Calculated properties

crystal & space group & theory & result & experimental value \\
\hline
CuI grown at 260 °C with anion share 0.92, incorporating 20% CuBr and 10^16.5 zinc atoms per cm³ & - & VASP (PBEsol with hybrid band edges) & log₁₀ of the valence-band hole concentration in cm⁻³ 18.82; log₁₀(compensating charge density/cm⁻³) 17.46 & - \\
lithium scandium bromide Li₃ScBr₆ & C2 & HSE06 hybrid DFT & theoretical minimum direct band gap 4.46 eV; D_calc 3.53 g/cm³; energy relative to competing phases 35 meV atom⁻¹ & - \\
Al₆C₃N₂ & R-3m & r2SCAN meta-GGA & volume per atom 10.8 A^3/atom & volume 11.08 Å³/atom (diffraction) \\
Ru: the Ru(0001) surface with 1 B and 2 C added, structure 90a29c & - & r2SCAN meta-GGA & net change in energy since the start -0.53 eV & - \\
intermetallic Mg₂Cu₂GaAl & Cmcm & r2SCAN meta-GGA & D_calc 4.93 g/cm³; energy relative to competing phases -9 meV atom⁻¹; E_coh 3.17 eV/atom; DOS(E_F) 0.19 per eV per atom & - \\
Si: silicon with 1 O and 2 H added, and 1 Si removed, structure 646e57 & - & our DFT code (PBEsol) & net change in energy since the start -0.12 eV & - \\
TlZrTe2 & R3m & r2SCAN+rVV10 & theoretical energy gap 0.00 eV & - \\
lithium gallium iodide LiGaI₂ & I4₁/amd & r2SCAN+rVV10 & volume per atom 31.0 A^3/atom & - \\